First-principles data

Ca₄Sr₂N₃Cl₃ in P3̄m1, no. 164 by HSE06 => calculated least direct gap 3.21 eV
ZnNaP in P4/nmm, no. 129 by r²SCAN (remark: without LO-TO splitting) => top optical phonon 301 cm⁻¹
RuBa₂H₆ in Fm3̄m, no. 225 by r²SCAN => calculated Kane energy of the transition across the least direct gap 0.00 eV, calculated height of the onset of absorption above the band gap 0.43 eV
Sr₂Li₂SbP in P6̄m2, no. 187 by r2SCAN+rVV10 => static permittivity 20.5
KSn2Br5 in I4/mcm by r2SCAN, averaged at 300 K => mean hole mass 2.07 mₑ
cubic boron monoarsenide in F4̄3m, no. 216, gap: HSE06, wavelength: 589, thickness: 500 by r²SCAN => calculated Kane energy of the transition across the least direct gap 12.69 eV
iodine(I) chloride in Cmcm, no. 63 by r²SCAN => field gradient Vzz at I 188.04 10²¹ V/m², asymmetry η of the gradient at I 0.06, frequency of ¹²⁷I's highest NQR line 937.7 MHz
SrCaPd2N2 in Pmmm by r2SCAN+rVV10 => volume 17.3 Å³ per atom
Li2ZnH in R-3m by r²SCAN => volume 11.3 Å³ per atom
GaWGe₂ in P4₂/mnm, no. 136 by r²SCAN => energy of formation 0.13 eV per atom
Bi₄PbHg₃Li₂ in Pmmm, no. 47 by r2SCAN+rVV10 => share of sunlight that a flat surface absorbs 15 %, plasmonic quality −ε1/ε2 at 633 nm 2.11, reflectance at 633 nm 86 %, transmittance of daylight through a film 10 nm thick 25 %, contrast of the reflectance between polarisations at 633 nm 7 points, ratio of the second-greatest to the greatest of the three principal plasma energies 0.81
CaYAgS3 in R3m by r²SCAN => volume 23.3 Å³ per atom
Be₂PdNi in P4/mmm, no. 123 by PBEsol => volume 9.8 Å³ per atom
KAsF6 in F-43m by r²SCAN => volume 17.0 Å³ per atom [expt.: KAsF6 (R-3): volume 14.17 Å³/atom (291 K, diffraction)]
Au₄TiBa₃ in I4̄3m, no. 217 by PBEsol => largest atomic moment 0.90 μB, magnetisation 0.00 T, size of the spin polarisation at Fermi level 0.0 %, lead of parallel spins over the best other order -4 meV per magnetic atom
baria in P6₃/mmc, no. 194 by r2SCAN+rVV10 => density 5.19 g/cm³, energy above competing phases 69 meV/atom, cohesive energy 5.30 eV/atom [expt.: BaO (Fm-3m): cohesive energy 235 kcal/mol, or 5.095 eV per atom (atomization energy per formula unit); BaO (rock salt, Fm-3m): density 6.001 g/cm³ (296 K, X-ray density)]